PBE+D3(BJ) gives WSeS (space group P-6m2) (-2.4% biaxial strain in the (0001) plane) a calculated direct band gap of 1.713 eV. When WSeS (alloy, P63/mmc) is measured, the optical gap is 1.77 eV (1 layer, micro-photoluminescence peak). DFT-PBE predicts that VFeBC (space group Pnma) has a formation enthalpy of -0.24 eV atom⁻¹. DFT-PBE predicts that Co3PdGeSi3 (space group Pm) (on the lattice of Pt3PdGeSi3) has an electronic DOS in a window of about ±0.2 eV centered on the Fermi energy of 0.499 states/eV per atom. PET-MAD-S 1.6 (machine-learned potential) gives InGaAlN₃ (space group P3m1) a bulk modulus B of 177 GPa. PW91 predicts that PtNiGe (space group I4̄m2) has a calculated band gap of 0.00 eV. DFT-r2SCAN predicts that Pb₃CdSe₄ (space group C2/m) ((100) biaxial strain, ε∥ = +3%, ε⊥ = 0) has a direction-averaged hole mass mh (harmonic mean) of 0.270 m0, a strain energy Es of 16.15 meV/atom and an avg. in-plane stress (+ = tension) of 2.939 GPa. DFT-r2SCAN gives cubic strontium titanate (space group Pm3̄m) (16 GPa) a softest optical mode frequency at q = 0 (negative if unstable) of 163.0 1/cm. LAK predicts that Hf4SSe7 (space group Cm) (-2.4% biaxial strain in the (100) plane) has a direction-averaged hole mass mh (harmonic mean) of 0.274 m0.